{"compound": "LaTe", "space_group": "Fm-3m", "system": "on the lattice of YTe", "method": "PET-MAD-S 1.6 (machine-learned potential)", "modulus of rigidity (Hill average) [GPa]": 34.99, "Young's modulus (Voigt–Reuss–Hill average) [GPa]": 94.09, "c11 [GPa]": 265.7, "c12 [GPa]": 18.57, "c44 [GPa]": 9.40}
{"compound": "fcc cobalt", "system": "(110) biaxial strain, ε = +1%", "lab value": "unstrained Co (Fm-3m): volume = 11.17 Å³/atom (diffraction)", "method": "MACE-MPA-0 (machine-learned potential)", "average volume per atom [Å³/atom]": 11.1}
{"compound": "AuAg7InSb", "space_group": "Pm", "method": "PBEsol", "density of states N(E) averaged over approximately EF ± 0.2 eV [states/eV per atom]": 0.296}
{"compound": "RuTiHfN3", "space_group": "P3m1, #156", "method": "PET-OMAD-S (machine-learned potential)", "average volume per atom [Å³/atom]": 10.0}
{"compound": "Zn4Mg3O7", "space_group": "R3m, #160", "method": "SevenNet-l3i5 (machine-learned potential)", "average volume per atom [Å³/atom]": 12.3}
{"compound": "Zr5SiSn3", "space_group": "P63/mcm, #193", "method": "PBEsol", "heat of formation [eV per atom]": -0.81}
{"compound": "ordered Mg0.25Zn0.75S", "space_group": "R3m, #160", "method": "PBEsol", "mass density [g cm⁻³]": 3.613, "mean distance to the closest neighbouring atom [Å]": 2.332, "lattice parameter a [Å]": 3.835, "unit-cell edge length c [Å]": 37.74, "mean distance d_avg of the 4 nearest atoms from the S site [Å]": 2.353}
{"compound": "Ni5Pt4Fe3", "space_group": "Pmmm, #47", "system": "+1.2% uniaxial strain parallel to [001]", "method": "LDA", "density of states N(E) averaged over approximately EF ± 0.4 eV [states/eV per atom]": 1.001, "spin polarization near the Fermi level [%]": -47.78, "largest on-site spin moment [Bohr magnetons]": 2.935}